Computed values

## rock-salt scandium nitride
rSCAN results
mean atomic volume: 11.3 Å^3/atom
experiment: volume 10.94 Å³/atom (diffraction)

## CoAl2 (space group Fddd)
RPBE results
mean atomic volume: 14.1 Å^3/atom

## Zn$_{3}$PBi (space group Pmm2, orthorhombic), +0.8% biaxial strain in the (001) plane
GGA-PBEsol results
mean atomic volume: 21.7 Å^3/atom

## B$_{2}$Al$_{2}$P$_{3}$As (space group Amm2, orthorhombic)
GGA-PBE results
mean atomic volume: 16.6 Å^3/atom

## RbLaZr$_{2}$O$_{6}$ (space group Amm2, orthorhombic)
MACE-MPA-0 (machine-learned potential) results
mean atomic volume: 14.9 Å^3/atom

## Ti$_{5}$Al$_{2}$C$_{3}$ MAX phase, +1% biaxial strain in the (10-10) plane
GGA-PBEsol results
mean atomic volume: 13.1 Å^3/atom

## K$_{2}$CuBiBr$_{6}$ (space group Fm-3m, cubic), at 4 GPa
PET-MAD-S 1.6 (machine-learned potential) results
mean atomic volume: 29.2 Å^3/atom

## TaW$_{3}$S$_{8}$ (space group Imm2, orthorhombic)
GFN1-xTB (tight binding) results
mean atomic volume: 16.8 Å^3/atom

## Mn$_{3}$Co$_{3}$Ni$_{2}$ (space group P4mm, tetragonal)
SevenNet-0 (machine-learned potential) results
remark: doubtful: it relaxed to a cell whose proportions differ from the given one's by over 8%
mean atomic volume: 10.9 Å^3/atom

## Sn$_{3}$Si$_{2}$C$_{3}$ (space group Amm2, orthorhombic), at 3 GPa
PET-OMAD-S (machine-learned potential) results
mean atomic volume: 17.0 Å^3/atom

## Ga$_{3}$NPAs (space group P3m1, trigonal)
DFT-LDA results
mean atomic volume: 17.7 Å^3/atom

## Ga$_{3}$AlP$_{3}$As (space group Cm, monoclinic), +3% biaxial strain in the (001) plane
DFT-LDA results
mean atomic volume: 21.1 Å^3/atom

## NbMoN$_{2}$ (space group P-6m2, hexagonal), -2% biaxial strain in the (0001) plane
PW91 results
mean atomic volume: 10.3 Å^3/atom

## Li$_{2}$BiSbS$_{4}$ (space group Pmma, orthorhombic), at 0.5 GPa
GGA-PBEsol results
mean atomic volume: 20.6 Å^3/atom

## Cu$_{3}$SiTe (space group Pmmm, orthorhombic)
PET-OMAD-S (machine-learned potential) results
mean atomic volume: 16.9 Å^3/atom

## TaVO$_{5}$ (space group Pm, monoclinic)
PET-OMAD-S (machine-learned potential) results
mean atomic volume: 12.4 Å^3/atom
experiment: TaVO5 (Pnma): volume 16.19 Å³/atom (diffraction)

## TaGa$_{3}$ (space group I4/mmm, tetragonal), +2% biaxial strain in the (001) plane
GGA-PBEsol results
mean atomic volume: 16.0 Å^3/atom
experiment: unstrained TaGa3 (I4/mmm): volume 16.05 Å³/atom (diffraction)

## MgZnO$_{2}$ (space group Pm, monoclinic)
rigid-ion Morse (force field) results
mean atomic volume: 11.8 Å^3/atom

## potassium iron(II) fluoride (KFeF$_{3}$) (space group P4/mmm, tetragonal)
MACE-MPA-0 (machine-learned potential) results
mean atomic volume: 15.0 Å^3/atom
experiment: KFeF3 (Pm-3m): volume 13.98 Å³/atom (diffraction)

## CdZnGe$_{2}$O$_{6}$ (space group R3, rhombohedral)
AM05 results
mean atomic volume: 10.7 Å^3/atom

## Al$_{3}$B$_{5}$N$_{8}$ (space group Pmm2, orthorhombic)
rev-vdW-DF2 results
mean atomic volume: 10.7 Å^3/atom

## cubic aluminum phosphide, -2.4% biaxial strain in the (110) plane
SevenNet-l3i5+D3(BJ) (machine-learned potential) results
mean atomic volume: 19.6 Å^3/atom

## In$_{3}$GaO$_{6}$ (space group R3, rhombohedral)
GGA-PBE results
mean atomic volume: 12.6 Å^3/atom

## Mn3Ni2AgP3 (space group Amm2), -0.8% biaxial strain in the (001) plane
GGA-PBEsol results
mean atomic volume: 11.9 Å^3/atom

## LaPd$_{2}$Ge$_{2}$ (space group I4/mmm, tetragonal), +3% uniaxial strain along [100]
GGA-PBE results
mean atomic volume: 20.4 Å^3/atom

## NiAuIn$_{2}$ (space group P2/m, monoclinic), +0.75% biaxial strain in the (100) plane
PET-OMat-S (machine-learned potential) results
mean atomic volume: 20.5 Å^3/atom

## CsLi$_{3}$S$_{2}$ (space group P-3m1, trigonal)
WC results
mean atomic volume: 31.3 Å^3/atom

## La$_{2}$GaInO$_{6}$ (space group R-3, rhombohedral)
MACE-MPA-0 (machine-learned potential) results
mean atomic volume: 13.2 Å^3/atom

## SiGe$_{5}$N$_{8}$ (space group I-4, tetragonal), +2% biaxial strain in the (001) plane
PET-OMAD-S (machine-learned potential) results
mean atomic volume: 11.2 Å^3/atom

## Ge2SbPO (space group Cm)
DFT-LDA results
mean atomic volume: 21.0 Å^3/atom

## Mg4Se3Te (space group P3m1)
GGA-PBEsol results
remark: doubtful
mean atomic volume: 27.8 Å^3/atom

## Sn2CS2 (space group I4/mmm)
r2SCAN+D3(BJ) results
mean atomic volume: 18.0 Å^3/atom